* Pt2Ni2Cu2Al9 (No. 164), Zn substituting for Al (Zn(Al)) (next to 6 Ni), 1-in-27 replacement: PBEsol density of states N(E) averaged over approximately EF ± 0.4 eV 0.223 states/eV per atom
* 2H-indium arsenide, Se substituting for In (Se(In)), 1-in-18 replacement: PBEsol (remark: doubtful) ΔE_sub 2.21 eV
* post-perovskite magnesium metagermanate, Pb substituting for Ge (Pb(Ge)), 1-in-6 replacement: HSE06 calculated largest gap near EF 3.668 eV, calculated electronic gap between occupied and empty levels 3.668 eV [lab value: undoped MgGeO3 (Pbca): optical gap = 5.68 eV (polycrystal, 295 K, diffuse reflectance)]
* indium(I) selenide (In2Se) (No. 12), (001) slab, 12.2 Å thin film: PBEsol EA 3.81 eV